First-principles data

Calculations on Au3 Ho1 (space group Pmmn) with vdW-DF2 yield a lattice constant a of 5.159 Å, a lattice constant b of 6.633 Å and a lattice constant c of 5.268 Å. Experiment gives it a = 4.966, b = 6.06, c = 5.086 Å (diffraction, on the paper's own axes).
With OFR2, we obtain for Mg2 Pb1 (space group Fm-3m) a lattice constant a of 6.775 Å. Experimentally, Mg2 Pb1 (Fm-3m) has a = 6.836 Å (antifluorite, 298 K).
Calculations on AuTeI (space group P21/c) with DFT (LDA) yield a lattice constant a of 6.882 Å, a lattice constant b of 7.593 Å, a lattice constant c of 7.297 Å and a cell angle β of 105.87 degrees. When AuTeI (P21/c) is measured, a = 7.313, b = 7.624, c = 7.255 Å (crystal structure determination, on the paper's own axes).
Calculations on B19 TiPt with AM05 yield a lattice constant a of 4.564 Å, a lattice constant b of 2.737 Å and a lattice constant c of 4.818 Å. Measurements on TiPt (Pmma) find a = 4.592, b = 2.761, c = 4.838 Å (powder, on the paper's own axes).
With HSEsol, we obtain for half-Heusler MnPtSn (space group F-43m) a lattice constant a of 6.197 Å. When it is measured, a = 6.25 Å (cubic half-Heusler, 300 K, powder XRD).
With hybrid DFT (HSE06), we obtain for Cs2 Se8 Sn3 Zn1 (space group P212121) (remark: it relaxed far from the starting structure) a lattice constant a of 7.872 Å, a lattice constant b of 13.819 Å and a lattice constant c of 18.682 Å. In the lab, Cs2 Se8 Sn3 Zn1 (P212121) shows a = 7.815, b = 12.653, c = 18.375 Å (293 K, diffraction, on the paper's own axes).
With r²SCANh, we obtain for hexagonal WC (space group P-6m2) a lattice constant a of 2.905 Å and a lattice constant c of 2.830 Å. Experiment gives it a = 2.906, c = 2.839 Å (δ-WC, hexagonal, 298 K).
Calculations on MgAl2O4 spinel (space group Fd-3m) with LAK yield a lattice constant a of 8.101 Å. As measured, it has a = 8.08 Å (fcc, 298 K).
With DFT (LDA), we obtain for B4 K2 O7 (space group P-1) a lattice constant a of 6.391 Å, a lattice constant b of 9.399 Å, a lattice constant c of 10.241 Å, a cell angle α of 89.60 degrees, a cell angle β of 77.37 degrees and a cell angle γ of 78.66 degrees.
With r²SCAN+rVV10, we obtain for Ca3 O9 Si2 Zr1 (space group P21/c) a lattice constant a of 7.353 Å, a lattice constant b of 10.141 Å, a lattice constant c of 10.393 Å and a cell angle β of 91.05 degrees.
With DFT (r2SCAN), we obtain for hexagonal YMnO3 (space group P63cm) a lattice constant a of 6.116 Å and a lattice constant c of 11.442 Å. As measured, it has a = 6.125, c = 11.41 Å (hexagonal).
With optB88-vdW, we obtain for marcasite-type OsP2 a lattice constant a of 5.140 Å, a lattice constant b of 5.953 Å and a lattice constant c of 2.968 Å. In experiments on OsP2 (Pnnm), a = 5.101, b = 5.902, c = 2.918 Å (on the paper's own axes).
With revPBE+D3, we obtain for Cd3 Cs2 Te4 (space group Ibam) a lattice constant a of 6.712 Å, a lattice constant b of 13.008 Å and a lattice constant c of 15.523 Å. As measured, it has a = 6.667, b = 13.01, c = 15.39 Å (diffraction, on the paper's own axes).
With r²SCAN0, we obtain for xenotime TmPO4 a lattice constant a of 6.771 Å and a lattice constant c of 5.920 Å. When it is measured, a = 6.829, c = 5.98 Å (diffraction).
Calculations on Li (space group Im-3m) with DFT-PBEsol yield a lattice constant a of 3.434 Å. As measured, it has a = 3.5 Å (bcc, 298 K).
With optB88-vdW, we obtain for InCl3 (space group C2/m) a lattice constant a of 6.464 Å, a lattice constant b of 11.180 Å, a lattice constant c of 6.286 Å and a cell angle β of 109.68 degrees. When InCl3 (C2/m) is measured, a = 6.415, b = 11.09, c = 6.292 Å (229.99 K, X-ray diffraction, on the paper's own axes).